formula; space group; case; functional; remark; result; lab value
Ta2Nb2Mn; I4/mmm; -; PBEsol; -; min. optical phonon freq. at Γ (imag. as negative) 73.52 cm⁻¹; -
Al1 Pd1; #198; substitutional Ge impurity at the Pd site (Ge_Pd), 1 out of 16; PBEsol; -; DOS within ~0.4 eV of EF 0.214 states/eV per atom; -
Ce1 Mn1 Ni4; #216; -; PBEsol; -; unit-cell edge length a 6.845 angstrom; a = 6.988 Å (cubic MgCu4Sn-type, 300 K, X-ray powder diffraction)
Ag1 F1 Pb1 Se1; #129; (100) surface, film thickness 8.2 Å; HSE06; -; computed bandgap energy 2.24 eV; -
Bi1 La3 O3; #12; substitutional S impurity at the O site (S_O) (site 3 of 3), dopant: S, 16.7%; GW (G0W0@r²SCAN); -; "computed largest gap near EF 0.945 eV; computed energy gap between occupied and unoccupied states 0.945 eV"; -
Ca1 F6 Mn1; #12; (010) surface, film thickness 5.7 Å; HSE06; -; electron affinity (EA) 5.18 eV; -
Ca5 F2 N4 Nb1; #38; substitutional Sb impurity at the Nb site (Sb_Nb), 1 out of 4; optPBE-vdW; doubtful: the cells may differ in a second way, such as a distortion that only some of them made, so their differences needn't come from the stated change; DOS within ~0.4 eV of EF 0.165 states/eV per atom; -
In3Se2S2; C2/m; (010) surface, 5.8 Å film; HSE06; -; work function φ 5.69 eV; -
C3 Hf1 Nb1 V1; #156; (11-20) surface, film thickness 9.4 Å; MACE-MPA-0 (machine-learned potential); -; surface energy σ 2.47 J/m²; -
ordered Mg0.5Hg0.5S; #8; (010) surface, film thickness 10.3 Å; sX-LDA; -; electron affinity (EA) 4.38 eV; -
Mg4AgIn5; -; (110) film, about 9 Å thick; r2SCAN; -; computed bandgap energy 0.00 eV; -
Hf2Pt3Se5Te5; Cm; Cl substituting for Se (site 1 of 5), 1 in 10; r²SCAN+D3(BJ); -; DOS within ~0.4 eV of EF 0.199 states/eV per atom; -
Ir3 Rh1 Sr2; #166; neutral Ir monovacancy (V_Ir), 24-atom supercell; r2SCAN; -; "mean outward relaxation of the nearest neighbours around the defect 0.096 angstrom; largest displacement of a host atom 0.154 angstrom"; -
Ir2 Ni1 O6; #136; -; PBEsol; -; E_form -0.88 eV atom⁻¹; -
cotunnite HfO2; Pnma; (010) surface, 4.9 Å film; HISS+SOC; -; computed Eg^dir 7.170 eV; bulk HfO2 (phase not stated): smallest direct gap = 5.9 eV
Ag1 Cu1 Mn4 Pt2; #21; -; PBEsol; not the ground state; magnetic moment per atom 1.94 μB per atom; -